According to PBEsol, Zn3N2 [R-3c] has an elastic stiffness constant C33 of 188.4 GPa, an elastic stiffness constant C44 of 37.01 GPa, a ν (Hill average) of 0.358, an aggregate compressional wave velocity V_P of 5.716 km/s, a transverse sound velocity v_t of the polycrystalline aggregate of 2.686 km/s and a Debye temperature from elastic constants of 402.3 K.
At the rVV10 level, CdI2-type SiS2 [P-3m1] shows an elastic stiffness constant C33 of 37.94 GPa, an elastic stiffness constant C44 of 9.61 GPa and a ν (Hill average) of 0.234.
At the rVV10 level, COSe [R3m] shows an elastic stiffness constant C33 of 42.83 GPa, an elastic stiffness constant C44 of 3.07 GPa and a ν (Hill average) of 0.273.
According to rVV10, RuBaAs [P4/nmm] has an elastic stiffness constant C33 of 29.51 GPa, an elastic stiffness constant C44 of 9.16 GPa, a ν (Hill average) of 0.243, an aggregate compressional wave velocity V_P of 3.097 km/s, a transverse sound velocity v_t of the polycrystalline aggregate of 1.806 km/s and a Debye temperature from elastic constants of 194.6 K.
According to HSE06, PtLaAs [I4_1md] has an elastic stiffness constant C33 of 218.4 GPa, an elastic stiffness constant C44 of 37.83 GPa, a ν (Hill average) of 0.326, an aggregate compressional wave velocity V_P of 4.188 km/s, a transverse sound velocity v_t of the polycrystalline aggregate of 2.126 km/s and a Debye temperature from elastic constants of 251.1 K.
According to r2SCAN, TlYbSe2 [P63/mmc] has an elastic stiffness constant C33 of 83.13 GPa, an elastic stiffness constant C44 of 23.58 GPa, a ν (Hill average) of 0.265, an aggregate compressional wave velocity V_P of 3.164 km/s, a transverse sound velocity v_t of the polycrystalline aggregate of 1.790 km/s and a Debye temperature from elastic constants of 194.9 K.
According to PBEsol, TiGeO4 [I-4m2] has an elastic stiffness constant C33 of 249.8 GPa, an elastic stiffness constant C44 of 58.12 GPa, a ν (Hill average) of 0.339, an aggregate compressional wave velocity V_P of 7.867 km/s, a transverse sound velocity v_t of the polycrystalline aggregate of 3.886 km/s and a Debye temperature from elastic constants of 583.3 K.
At the r2SCAN level, Ti2Sr2O5 [P4/mmm] shows an elastic stiffness constant C33 of 171.9 GPa, an elastic stiffness constant C44 of 73.07 GPa, a ν (Hill average) of 0.254, an aggregate compressional wave velocity V_P of 7.190 km/s, a transverse sound velocity v_t of the polycrystalline aggregate of 4.130 km/s and a Debye temperature from elastic constants of 580.5 K.
According to r2SCAN, AgInTe2 [I-42d] has an elastic stiffness constant C33 of 53.01 GPa, an elastic stiffness constant C44 of 20.09 GPa, a ν (Hill average) of 0.346, an aggregate compressional wave velocity V_P of 3.230 km/s, a transverse sound velocity v_t of the polycrystalline aggregate of 1.566 km/s and a Debye temperature from elastic constants of 161.6 K. Measurements on it find a longitudinal speed of sound of 3.125 km/s (polycrystal, 295 K, ultrasonic pulse-echo), a transverse speed of sound of 1.5 km/s (at room temperature, by ultrasonic pulse-echo, on a polycrystal) and a Debye temperature of 156 K (chalcopyrite, calorimetric, 0 K value, low-temperature specific heat).
At the r2SCAN level, GaCrMoC [P-3m1] shows an elastic stiffness constant C33 of 342.6 GPa, an elastic stiffness constant C44 of 139.4 GPa, a ν (Hill average) of 0.272, an aggregate compressional wave velocity V_P of 6.550 km/s, a transverse sound velocity v_t of the polycrystalline aggregate of 3.665 km/s and a Debye temperature from elastic constants of 530.0 K.
According to PBEsol, Rb3K2LiBi2 [R-3m] has an elastic stiffness constant C33 of 27.63 GPa, an elastic stiffness constant C44 of 2.54 GPa and a ν (Hill average) of 0.297.
According to r2SCAN, Hf3Si2 [P4/mbm] has an elastic stiffness constant C33 of 212.6 GPa, an elastic stiffness constant C44 of 126.2 GPa, a ν (Hill average) of 0.214, an aggregate compressional wave velocity V_P of 5.152 km/s, a transverse sound velocity v_t of the polycrystalline aggregate of 3.107 km/s and a Debye temperature from elastic constants of 390.7 K.